Simulation summary

We ran BEEF-vdW on Mn$_{2}$OSe (space group Fdd2, No. 43) and found that its magnetic moment per atom is 0.00 Bohr magnetons per atom.

We ran DFT-HSE06 on double perovskite La$_{2}$LiO$_{6}$Ru (remark: not the ground state) and found that its magnetic moment per atom is 0.30 Bohr magnetons per atom.

When AgAlNi$_{2}$O$_{4}$ (space group I$\bar{4}$2m, No. 121) (+2.4% biaxial strain in the (110) plane, other dimensions held) is calculated with PBEsol+U, the magnetic moment per atom is 0.50 Bohr magnetons per atom.

We ran WC on AgFe$_{2}$Ni$_{3}$ (space group P4/mmm, No. 123) and found that its magnetic moment per atom is 1.14 Bohr magnetons per atom.

When DyTi2Co2 (space group I4/mmm) (+1.5% uniaxial strain along [100], other dimensions held) is calculated with DFT-PBEsol, the magnetic moment per atom is 0.97 Bohr magnetons per atom.

When AlCr$_{2}$Fe (space group Pmmm, No. 47) (+2.4% biaxial strain in the (001) plane, other dimensions held) is calculated with SCAN+rVV10 (remark: doubtful), the magnetic moment per atom is 0.37 Bohr magnetons per atom.

When CrNi$_{5}$ (space group Cmmm, No. 65) is calculated with SOGGA, the magnetic moment per atom is 0.24 Bohr magnetons per atom.

When SrRuO3 (space group I4/mcm) (-0.5% biaxial strain in the (110) plane) is calculated with DFT (LDA), the magnetic moment per atom is 0.26 Bohr magnetons per atom. When unstrained SrRuO3 (orthorhombic distorted perovskite (GdFeO3 type), Pnma) is measured, the saturation moment per atom is 0.28 μB (high-field magnetization).